Computed values

With r2SCAN (on a learned potential's structures, which DFT didn't relax again where its forces were small, with any size correction from that potential's own relaxations), we obtain for Ba₅Ta₄O₁₅ [P3̄m1] an interstitial H migration barrier along the lowest-energy path of 0.54 eV.
Calculations on V₈O₁₅ [P1̄] with r2SCAN+U yield an enthalpy of formation of -2.5 eV per atom. Measurements on V8O15 (P-1) find a formation enthalpy of -5490 kJ/mol, or -2.474 eV/atom (powder, 298.15 K, combustion calorimetry).
Calculations on a BaHgHf₇O₁₆(21̄1̄3) slab [R3] with r2SCAN meta-GGA yield a surface formation energy of 0.9 J/m^2.
Calculations on Ag₂SnTe₂S [Cc] with HSE06 hybrid DFT yield a computed energy gap of 0.3 eV.
Calculations on Ca₃WO₆ [P2₁/c] with r2SCAN+rVV10 yield an elongation of the Wulff polyhedron of 1, a flatness of the Wulff construction of 1.058, a largest {hkl} Wulff area fraction of 19 %, an average surface energy of the equilibrium crystal shape of 1.35 J/m^2, a 5 nm particle formation energy of -2.974 eV per atom and an equilibrium morphology sphericity of 0.95.
Calculations on Fe3CoGa [Cm] with r2SCAN meta-GGA (remark: 45% if the elements aren't told apart) yield a largest {hkl} Wulff area fraction of 16 %.
With DD-RSH-CAM with spin-orbit coupling, we obtain for Ba₃Sr₄O₇ [Immm] a computed energy gap of 5.2 eV.
With r2SCAN+rVV10, we obtain for Ag2HgGeTe2S2 [Pmn21] a density of 6.21 g/cm³, a formation energy ΔE_cp relative to the most competing phases of 37 meV/atom and an atomisation energy per atom of 2.97 eV per atom.